Simulation summary

[r²SCAN] monoclinic ordered In0.875Al0.125P0.25As0.75 [Pm] (remark: doubtful: it includes the strain energy of another functional's geometry): enthalpy of formation = -0.40 eV/atom
[GGA-PBE] Si2 Ti1, (001)-oriented slab, thickness of about 8 Å, with substitution of the outermost Ti by Ta: electron work function = 4.29 eV
[HSE] tetragonal GeS2 [I-42d], (110) surface plane, film thickness 7.9 Å: calculated minimum direct band gap = 3.027 eV
[RPBE] CaMg2Sb2 [P-3m1], (0001) surface, 15.2 Å film: EA = 2.66 eV
[GGA-PBEsol] cotunnite-type SrH2 [Pnma]: lattice parameter a = 6.247 Å, lattice parameter b = 3.813 Å, unit-cell parameter c = 7.201 Å [measured: a = 6.382, b = 3.874, c = 7.322 Å (powder X-ray diffraction, on the paper's own axes)]
[r²SCAN+D3(BJ)-ATM] triclinic Al5 Mo1 [P-1], Cd substituting for Al (next to 9 Al and 3 Mo), substitution level 1/30: density of states within about 0.4 eV of the Fermi energy = 0.204 states/eV per atom
[r²SCAN] orthorhombic Be2 F6 Zn1 [C222]: average distance d_avg from Zn to the 4 nearest atoms = 1.899 Å
[GGA-PBEsol] NiAs-type MoN, (10-10) surface plane, film thickness 10.0 Å: electron work function = 4.27 eV [measured: MoN (phase not stated): work function 5.33 eV (capacitor top electrode material)]
[GGA-PBEsol] Co1 Fe1, (010)-oriented slab, ≈12-Å-thick layer, film plane {110} in the underlying cubic frame, outermost Fe exchanged for W: total magnetic moment per atom = 1.41 μB per atom
[MACE-MPA-0+D3(BJ) (machine-learned potential)] monoclinic ordered Zr0.5Ti0.5PCl [Pm], two-dimensional structure, 1 ML: enthalpy of formation = -0.99 eV/atom
[GGA-PBEsol] rutile VO2 [P42/mnm], (001) surface, 7.1 Å film (remark: doubtful: it includes the strain energy of another functional's geometry): surface energy = 1.43 J m⁻²
[GGA-PBEsol] monoclinic Al6 As1 Sb5 [Pm], neutral Sb-site vacancy (site 2 of 5), supercell of 24 atoms (remark: doubtful): total spin magnetic moment of the cell = 0.391 μB, largest atomic spin magnetic moment = 0.026 μB
[revPBE] Na3PN2O6 [Imm2], (010) surface, 15.7 Å film: ionization energy = 4.95 eV
[GGA-PBE] Cl1 Cu1 Te2, two-dimensional structure: ionization energy = 5.12 eV
[HSE] In2Al3P5 [Imm2], (100) surface, 4.0 Å film: calculated E_gap = 2.74 eV
[GGA-PBE] rhombohedral ordered Hg0.5Cd0.5Se0.5Te0.5 [R3m], neutral Te-site vacancy, 28-atom cell, chemical potentials of the pure elements: defect formation energy = 1.43 eV